Calculated properties

compound; space group; theory; volume [Å³ per atom]; measured
BaCaSi; Pnma; r²SCAN; 33.1; -
LaBi3S6; Pmn21; r²SCAN+rVV10; 25.0; -
tetragonal Co2ScSi2; #139; r²SCAN; 13.4; -
monoclinic ZrCuLiS3; #8; r²SCAN+rVV10; 18.3; -
orthorhombic rubidium tetrachlorocuprate (Rb2CuCl4); #64; optB86b-vdW; 27.7; volume 28.70 Å³/atom (diffraction)
monoclinic Cd2Bi4O7I2; #4; r²SCAN+D4; 20.6; -
cubic Ac2AlYO6; #225; r²SCAN; 13.5; -
AgCaO2; Cmme; r²SCAN+rVV10; 13.1; -
rhombohedral ULuC2; #166; r²SCAN; 15.4; -
rhombohedral Zr2CBi2; #166; r²SCAN+rVV10; 22.6; -
hexagonal MnTcAs; #189; r²SCAN; 14.8; -
rhombohedral lithium tetrasilicate (Li2Si4O9); #146; r²SCAN; 14.0; -
Li4Si; I4/mmm; GGA-PBE; 15.1; -
ZnMoN2; P63mc; r²SCAN; 10.4; -
fluorite-type mercuric fluoride; -; r²SCAN; 14.3; volume 14.17 Å³/atom (diffraction)
Ca2ZnAl3; R-3m; GGA-PBEsol; 20.4; -
PdAuAl4; P4/mmm; r²SCAN; 17.6; -
tetragonal platinum(II) oxide (PtO); #131; r²SCAN; 12.9; volume 12.34 Å³/atom (diffraction)
rhombohedral Nb4ErC5; #166; r²SCAN; 11.9; -
SrCaSn; Pnma; HSE; 35.2; volume 35.12 Å³/atom (diffraction)
Rb2MgSiS4; C2; r²SCAN; 29.0; -
orthorhombic iron(II) oxide (FeO); #71; r²SCAN+U; 10.2; FeO (R-3m): volume 10.05 Å³/atom (10 K, diffraction)
trigonal AlHg3OF7; #156; r²SCAN+D4; 15.1; -
rhombohedral PbNa4Sb2; #166; r²SCAN+rVV10; 28.4; -
rhombohedral Ni3ZnO6; #146; r²SCAN+U; 9.2; -
rhombohedral Be3Ni5Si4; #160; r²SCAN; 10.8; -
Tl2Te2Br; Immm; r²SCAN+rVV10; 33.8; -
tetragonal Cu2BaSeS; #129; r²SCAN; 20.3; -
scheelite-type yttrium arsenate; -; r²SCAN; 11.7; YAsO4 (I41/amd): volume 12.40 Å³/atom (diffraction)
LuTcB2; Pnma; r²SCAN; 12.1; -
hexagonal HfNi2Sb; #194; r²SCAN; 15.6; -
tetragonal BeCu2Li3; #123; r²SCAN; 13.5; -